Compound  Space group  Case  lab value  Method  Remark  Result
Ti2SiGe  Pmmm  -  -  PET-OMat-S (machine-learned potential)  without LO-TO splitting  highest zone-center phonon frequency 355 cm⁻¹
AgCrS2  R3m  uniaxial [0001] strain of -1%  -  DFT-r2SCAN  -  net magnetic moment 0.75 μB per atom
ScGaB2N4  Amm2  uniaxial [010] strain of +0.5%  -  DFT-PBEsol  -  energy relative to the unstrained cell 0.204 meV/atom; uniaxial stress, positive in tension 1.681 GPa
SrHf7  Pmm2  biaxial ε_∥ = +0.75%, (001) plane  -  SevenNet-0 (machine-learned potential)  doubtful: it relaxed to a cell whose proportions differ from the given one's by over 8%  volume 24.8 Å³ per atom
Nb2AlC MAX phase  P63/mmc  -  a = 3.1, c = 13.8 Å (MAX phase), density = 6.5 g/cm³  DFT-PBEsol  -  lattice constant a 3.090 Å; lattice constant c 13.84 Å; density 6.522 g/cm³; mean distance to the nearest neighbour 2.340 Å; shortest distance from Nb to its first shell of neighbours 2.168 Å; longest distance from Nb to its first shell of neighbours 2.168 Å
double perovskite Cs2InBiBr6  -  -  -  DFT-r2SCAN  -  Poisson's ratio (Hill average) 0.309; longitudinal speed of sound in a polycrystal 2.444 km/s; transverse speed of sound in a polycrystal 1.286 km/s; elastic Debye temperature 124.0 K
cubic Ag2O  Pn-3m  -  -  DFT-PBEsol  -  lowest optical phonon at the zone centre (negative if imaginary) 43.89 cm⁻¹
Pb6SSe2Te3  C2/m  -  -  LAK  doubtful: it includes the strain energy of another functional's geometry  formation energy -0.52 eV per atom
MgZnO2  R3m  -  -  PBEsol+D3(BJ)  doubtful  hole mass (harmonic mean over directions) 0.716 m_e
rosiaite-type SrSb2O6  -  -  volume = 14.35 Å³/atom (294 K, diffraction)  MACE-MPA-0 (machine-learned potential)  -  volume 15.0 Å³ per atom
Mn2FeCo  Immm  biaxial ε_∥ = +2.4%, (001) plane  -  DFT-PBEsol  -  volume 11.1 Å³ per atom
MgTe  Fm-3m  starting from the P3121 structure  MgTe (wurtzite (B4), P63mc): formation enthalpy = -208 kJ/mol (298 K)  DFT (LDA)  -  formation energy -0.86 eV per atom
FeMn3PtNi3  P-4m2  -  -  DFT-PBEsol  -  volume 11.9 Å³ per atom
TaNb3P4  Pm  uniaxial [001] strain of +0.5%  -  DFT-PBE  -  longest distance from Ta to its first shell of neighbours 2.650 Å; mean transverse strain -0.182 %
SnO2  P63/mmc  -  SnO2 (P42/mnm): band gap = 3.6 eV (bulk)  WC  -  calculated band gap 0.86 eV
Si2GeSn  P-4m2  biaxial ε_∥ = +0.75%, (001) plane  -  DFT (LDA)  doubtful: the gap is so narrow that the bands may be crossed or inverted  calculated smallest direct gap 0.126 eV
B2NP  Cm  -  -  DFT-PBEsol  -  shortest distance from B to its first shell of neighbours 1.542 Å; longest distance from B to its first shell of neighbours 1.936 Å
Li4NaF5  I4/mmm  +1.12% shear strain between [001] and [100]  -  vdW-DF-cx  doubtful  hole mass (harmonic mean over directions) 2.362 m_e
Zr5S8Se2  P-3m1  -  -  PBE+D3(BJ)  -  density 4.322 g/cm³; mean distance to the nearest neighbour 2.573 Å; lattice constant a 3.655 Å; lattice constant c 28.90 Å; mean distance from the Zr site to its 6 nearest neighbours 2.583 Å
Rh5PtB6  R32  biaxial ε_∥ = +0.5%, (0001) plane  -  DFT-PBEsol  -  density of states within about 0.4 eV of the Fermi level 0.235 states/eV per atom; energy relative to the unstrained cell 0.440 meV/atom; mean in-plane stress, positive in tension 1.476 GPa
rock-salt TaC  Fm-3m  -  -  DFT (LDA)  -  density of states at the Fermi level 0.310 states/eV per atom; mean Fermi velocity 9.924 10⁵ m/s
Ge8SSe7  Cm  biaxial ε_∥ = +2.4%, (001) plane  -  rev-vdW-DF2  -  volume 24.0 Å³ per atom
NbO2  Pa-3  -  -  DFT-PBEsol  -  density of states within about 0.4 eV of the Fermi level 0.813 states/eV per atom
Ti3GeO8  P2/m  -  -  SCAN  doubtful: it includes the strain energy of another functional's geometry  formation energy -3.02 eV per atom